Computed values

- (110) VS surface (Pnma), 4.1 Å slab: vdW-DF-cx E_vac − EF 4.25 eV
- Ba4SrCa3 (P4/mmm), neutral Ba vacancy, 32-atom cell, from the pure elements: PBEsol formation energy E_f 1.18 eV
- (10-10) ZrNiGa surface (P-62m), 5.9 Å slab: HSE06 E_vac − EF 3.78 eV
- Cu2CdSiSe3Te (Cm): r2SCAN E_f -0.40 eV/atom
- KMgAgSe2 (Cmme), neutral K on the Ag site (KAg), 30-atom supercell, elemental reference states: PBEsol formation energy E_f -1.08 eV
- (110) CaCl2-type PtO2 surface, 12.7 Å slab: r2SCAN theoretical bandgap 0.00 eV; vs experiment: PtO2 (P-3m1): band gap 1.3 eV (film, optical)
- Au3Te6BrCl2 (P1): rVV10 bulk modulus B 35 GPa
- Ir2Rh (P-3m1), (10-10) surface, 9.3 Å film: PBEsol N(E) within ~0.2 eV of EF 1.254 states/eV per atom
- MgCd2ZnTe4 (R3m), P at the Te position (PTe) (next to 1 Cd and 3 Zn), 1 out of 16: PBEsol+D3(BJ) theoretical widest DOS gap near the Fermi level EF 1.055 eV, theoretical gap between the highest occupied and lowest unoccupied levels 0.000 eV
- ordered Mg0.75Zn0.25Te (Cm): GW (G0W0 from HSE06) theoretical bandgap 3.25 eV
- (010) Ni2AuAgSn4 surface (C2/m), 6.1 Å slab: r2SCAN+rVV10 N(E) within ~0.2 eV of EF 0.546 states/eV per atom
- (110) InP surface, 6.2 Å slab: G0W0+BSE binding energy of the first direct exciton 0.669 eV
- CsIF6 (R-3), S at the F position (SF), 1 out of 18: LDA total magnetization of the cell 1 μB, highest spin moment of any atom 0.300 μB
- RhAl3 (P42/mnm), Fe substituting for Rh, 1 in 8: LAK (remark: doubtful: it includes the strain energy of another functional's geometry) substitution energy 2.14 eV
- NaAuBr2 (R-3m): vdW-DF2 (remark: doubtful) harmonic mean of the directional hole effective masses 1.600 mₑ
- K4H3Cl (Cmmm), neutral missing K atom (VK) (next to 1 Cl and 5 H), 48-atom supercell: HSE06 total magnetization of the cell 1 μB